DFT results

| formula | space group | case | lab value | functional | remark | result |
|---|---|---|---|---|---|---|
| tetragonal Mg<sub>4</sub>MnO<sub>5</sub> | I4/mmm | -2% (001) biaxial strain | - | DFT (PBEsol) | - | average volume per atom 9.4 Å3/atom |
| tetragonal ordered GeZr<sub>0.5</sub>Ti<sub>0.5</sub>O<sub>3</sub> | P4mm | - | - | DFT (PBE) | without LO-TO splitting | highest optical phonon frequency at Γ 827 cm^-1 |
| NbS<sub>2</sub>Te<sub>2</sub>W | - | two-dimensional crystal, in-plane ε<sub>xx</sub> = ε<sub>yy</sub> = +1% | - | MS2 | doubtful | electron work function 5.00 eV |
| NbNi9Ga2 | P4/mmm | - | - | PW91 | doubtful: the average over energy may be far from the value at the Fermi level itself, and can even change the other way | N(E) within ~0.4 eV of E<sub>F</sub> 0.541 states/eV per atom |
| orthorhombic Ca<sub>4</sub>Fe<sub>6</sub>MoO<sub>16</sub> | Fmm2 | - | - | PBE+U | - | ΔH<sub>f</sub> -2.24 eV atom⁻¹ |
| TiSiO4 | Cmmm | -2.25% uniaxial strain along [100], other dimensions held | - | MACE-MPA-0+D3(BJ) (machine-learned potential) | - | elastic strain energy 8.092 meV/atom; uniaxial stress (tension positive) -13.03 GPa |
| orthorhombic NbO<sub>8</sub>TiV<sub>2</sub> | Cmmm | -0.5% (001) biaxial strain | - | DFT (PBEsol) | - | N(E) within ~0.4 eV of E<sub>F</sub> 0.452 states/eV per atom; spin polarization near the Fermi level 85.86 %; largest on-site spin moment 1.295 Bohr magnetons; elastic strain energy 0.729 meV/atom; mean biaxial stress (tension positive) -1.989 GPa |
| monoclinic O<sub>10</sub>Ta<sub>3</sub>V | Pm | +2% (001) biaxial strain | - | GLLB-SC | doubtful | harmonic average of the effective mass of holes over crystal directions 3.445 m0 |
| rhombohedral CoPt<sub>3</sub>Si<sub>10</sub>Ti | R3m | - | - | DFT (PBE) | - | ΔH<sub>f</sub> -0.38 eV atom⁻¹ |
| rhombohedral ordered Mg<sub>0.5</sub>Zn<sub>0.5</sub>O | R3m | under 6 GPa | - | DFT (PBEsol) | - | conduction-band effective mass 0.25 m0 |
| beta-Ga2Se3 | Cc | - | band gap = 2.28 eV (optical absorption edge) | DFT (PBE) | - | calculated E<sub>g</sub> (direct) 1.017 eV |
| tin disulfide (SnS<sub>2</sub>) | - | two-dimensional crystal, in-plane ε<sub>xx</sub> = ε<sub>yy</sub> = +1% | - | DFT (PBE) | - | E<sub>vac</sub> − E<sub>CBM</sub> 5.28 eV |